Simulation summary

## InGaPSb [Pmm2], +2% biaxial strain in the (001) plane
PBEsol results
volume per atom: 27 Å³/atom

## Al3 As1 Sb2 [Imm2], +0.8% biaxial strain in the (001) plane
LDA results
volume per atom: 27 Å³/atom

## ordered Si1.5Ge0.5C [Cmc21]
PBEsol results
volume per atom: 13 Å³/atom

## ordered Ta0.5Nb0.5As [Imm2]
PBEsol results
volume per atom: 17 Å³/atom

## GaScN2 [P4/mmm]
PET-MAD-S 1.6 (machine-learned potential) results
volume per atom: 11 Å³/atom

## D019 Ti3Ga [P63/mmc], -1.5% uniaxial strain along [11-20]
PET-MAD-S 1.6+D3(BJ) (machine-learned potential) results
volume per atom: 16 Å³/atom
expt.: unstrained Ti3Ga (P63/mmc): volume = 16.54 Å³/atom (diffraction)

## Ga2NP [P3m1], -1.5% biaxial strain in the (0001) plane
PET-OMAD-S (machine-learned potential) results
volume per atom: 15 Å³/atom

## hexagonal close-packed zirconium, -1.5% biaxial strain in the (10-10) plane
EAM (force field) results
volume per atom: 23 Å³/atom
expt.: unstrained Zr (P63/mmc): volume = 23.28 Å³/atom (diffraction)

## Al1 S3 Y1 [R-3c], at 2.5 GPa
PW91 results
volume per atom: 19 Å³/atom

## Mg2AsI [R3m], +3% biaxial strain in the (0001) plane
PBE+D3(BJ) results
volume per atom: 32 Å³/atom

## Ge4 Sc1 Ta1 [F222], +1.6% uniaxial strain along [100]
PET-OMat-S (machine-learned potential) results
volume per atom: 17 Å³/atom

## rock-salt rubidium chloride [Fm-3m]
MACE-MPA-0 (machine-learned potential) results
volume per atom: 37 Å³/atom
expt.: volume = 35.60 Å³/atom (diffraction)